First-principles data

At the HSEsol level, cubic Rb3Sb (Fm-3m, No. 225) shows a volume of 41.3 Å³/atom. According to r2SCAN+U, Ca2TiReO6 (P2_1/c, No. 14) has a volume of 11.5 Å³/atom. According to r2SCAN meta-GGA, NbFeCo4Al2 (P4/mmm, No. 123) has a volume of 12.4 Å³/atom. At the r2SCAN+rVV10 level, AgAuTe (Cmcm, No. 63) shows a volume of 24.6 Å³/atom. According to r2SCAN meta-GGA, HgHfF6 (P-6, No. 174) has a volume of 13.0 Å³/atom. At the r2SCAN+U+rVV10 level, MnV3(OH)12 (P1) shows a volume of 7.6 Å³/atom. According to r2SCAN+U, K3FeF6 (Fm-3m) has a volume of 17.0 Å³/atom. In experiments on Th2Pd (I4/mcm), the volume is 26.55 Å³/atom (diffraction). According to r2SCAN meta-GGA, Th2Pd (I4/mcm) has a volume of 26.6 Å³/atom. At the DFT (PBE) level, RbLiBeCl4 (Ama2, No. 40) shows a volume of 27.7 Å³/atom. At the r2SCAN+rVV10 level, Cd3Si8P8Br6 (P312, No. 149) shows a volume of 24.7 Å³/atom. At the r2SCAN+rVV10 level, LaHBr (R-3m, No. 166) shows a volume of 24.3 Å³/atom. According to optB86b-vdW, TlCaF5 (P4/mmm, No. 123) has a volume of 12.3 Å³/atom. At the r2SCAN+U level, K6Mn7Sb3O18 (P-1) shows a volume of 14.2 Å³/atom. At the DFT (PBE) level, LaEuMg (Fmmm, No. 69) shows a volume of 35.3 Å³/atom. According to DFT (PBE), PbLa4I5 (C2/m, No. 12) has a volume of 41.6 Å³/atom. At the r2SCAN+rVV10 level, HgMoTe (P6_3/mmc, No. 194) (treated as non-magnetic) shows a volume of 26.6 Å³/atom. At the DFT (PBE) level, DyRh3B2 (P6/mmm, No. 191) shows a volume of 13.2 Å³/atom. According to r2SCAN+U, NaMgMoF6 (P-31c, No. 163) has a volume of 12.2 Å³/atom. According to DFT (PBE), Co2Be (I4/mcm, No. 140) has a volume of 9.5 Å³/atom. According to DFT (PBE), LuNi3 (R-3m) has a volume of 14.0 Å³/atom. According to r2SCAN meta-GGA, LuNiC2 (P4/nmm, No. 129) has a volume of 10.9 Å³/atom. According to r2SCAN meta-GGA, Fe5CoGe6 (P2/m, No. 10) has a volume of 14.5 Å³/atom. At the r2SCAN meta-GGA level, Na2AuP (Cmcm, No. 63) shows a volume of 21.3 Å³/atom. At the r2SCAN+rVV10 level, Ti2CBr2 (P-3m1, No. 164) shows a volume of 17.1 Å³/atom. At the r2SCAN meta-GGA level, Tm3Lu3AuBi2 (P-62m, No. 189) shows a volume of 26.9 Å³/atom. According to r2SCAN meta-GGA, CuScP2Se6 (P-31c, No. 163) has a volume of 24.4 Å³/atom. At the r2SCAN meta-GGA level, Ba6Zn5Al2Si7 (P3m1) shows a volume of 26.4 Å³/atom. According to r2SCAN+U, CoCl3 (R-3, No. 148) has a volume of 21.4 Å³/atom. According to r2SCAN meta-GGA, Cs4MnS5 (P-1, No. 2) has a volume of 33.8 Å³/atom. In experiments on NiCl2 (R-3m), the volume is 20.31 Å³/atom (diffraction). At the r2SCAN+U level, CdCl2-type NiCl2 shows a volume of 21.1 Å³/atom. At the r2SCAN meta-GGA level, Ag5Fe3Ga2S10 (Pm, No. 6) shows a volume of 21.1 Å³/atom. At the HSEsol level, Cu2MgS2 (P4_2/nmc, No. 137) shows a volume of 17.3 Å³/atom.